DFT results

compound  space group  case  method  result  experiment
TiMn2GaC2  #194  double counting: fixed, bands: r2scan, kelvin: 600  r2SCAN+DMFT at 600 K with a fixed double counting, paramagnetic  paramagnetic DMFT band gap 0.0 eV; largest long-lived local moment of the paramagnet along a single axis from dynamical mean-field theory 1.26 Bohr magnetons; highest DMFT-calculated instantaneous local moment along the quantization axis 2.25 Bohr magnetons  -
AcAgO2  R-3m  -  r2SCAN  bulk modulus B 90 GPa  -
BaAlSn3  R-3m  -  r2SCAN  E_f -0.35 eV per atom  -
β-GaAlO3  -  -  r2SCANh  E_f -2.73 eV per atom  -
CoGa2Al  #63  -  r2SCAN  theoretical density 6.74 g/cm^3; energy relative to competing phases 87 meV/atom; cohesive energy per atom 3.68 eV per atom; total DOS at the Fermi energy 0.26 per eV per atom  -
Fe6C  C2/m  -  r2SCAN  anisotropy field μ0H_A (self-consistent r2SCAN) 0.1 T; self-consistent magnetic hardness factor κ at the r2SCAN level 0.16; theoretical maximum BH product from self-consistent r2SCAN calculations 206 kJ/m³; μ_0M (r2SCAN) 2.29 T  -
Mn4Ir2Pd5Cu  #123  -  r2SCAN  average volume per atom 14.2 Å³/atom  -
(310)-oriented MoN9 surface  #87  -  r2SCAN  work function φ 4.14 eV  -
(112)-oriented MnO surface  #119  -  r2SCAN  VBM depth below vacuum 4.15 eV  -
Gd2Cr2O7  #88  -  r2SCAN+U  computed band gap 0.35 eV  -
K4BN2Cl  C2/m  -  r2SCAN  E_f -0.88 eV per atom  -
(10-14)-oriented AgSbSe2 surface  #166  -  r2SCAN+D4  specific surface energy 0.36 J/m²  -
L10 FePt  P4/mmm  -  r2SCAN with spin-orbit coupling in second variation  orbital contribution μL to the moment of the most magnetic atom in r²SCAN 0.057 Bohr magnetons  -
CaNiN2  #49  -  r2SCAN  theoretical density 2.90 g/cm^3; energy relative to competing phases 34 meV/atom; cohesive energy per atom 4.62 eV per atom; total DOS at the Fermi energy 0.08 per eV per atom  -
MgHfMn2  #1  -  r2SCAN  magnetic moment 0.00 μ_B/atom  -
Ni2Ga2O5  #8  -  r2SCAN+U  theoretical density 6.17 g/cm^3; energy relative to competing phases 102 meV/atom  -
TiO2  #14  -  r2SCAN  bulk modulus B 226 GPa  TiO2 (tetragonal): bulk modulus 206 GPa (polycrystal, 293 K)
(110)-oriented Na2HgSn surface  #63  -  r2SCAN+rVV10  specific surface energy 0.42 J/m²  -
Zr3Ta3Si2B  #189  -  r2SCAN  G-modulus 109 GPa; E-modulus 270 GPa  -
Sc3BSe6  #1  -  r2SCAN+rVV10  E_f -1.48 eV per atom  -
ZnInTe  #8  -  r2SCAN+rVV10  E_f -0.28 eV per atom  -
CaFeO2  #12  -  r2SCAN+U  bulk modulus B 124 GPa  -
β-berlinite (AlPO4)  -  -  r2SCAN  electronic part of the relative permittivity at the r²SCAN level 2.20  AlPO4 (P3221): electronic permittivity 2.32 (in the basal plane, optical value quoted from Weber's handbook)
BiCoMn2O6  Pbcm  -  r2SCAN+U+rVV10  computed minimum vertical gap between the valence and conduction bands 1.15 eV  -
GdLuY2RuBr5  #134  -  r2SCAN  E_f -1.60 eV per atom  -
CaMgPb  P4/nmm  -  r2SCAN  average volume per atom 28.1 Å³/atom  -
(101)-oriented CdIn2GeAs4 surface  #111  -  r2SCAN+rVV10  specific surface energy 0.68 J/m²  -
(211)-oriented Mo2Fe3Si surface  #212  -  r2SCAN  specific surface energy 2.82 J/m²  -
LaBN2  #167  -  HSE06  computed band gap 3.08 eV  -
Ga2GeO5  #63  -  r2SCAN  computed minimum vertical gap between the valence and conduction bands 3.63 eV  -
Nb4C3N  R-3m  -  LDA  average volume per atom 10.7 Å³/atom  -
InGa2Ge3  #191  -  r2SCAN  magnetic moment 0.00 μ_B/atom  -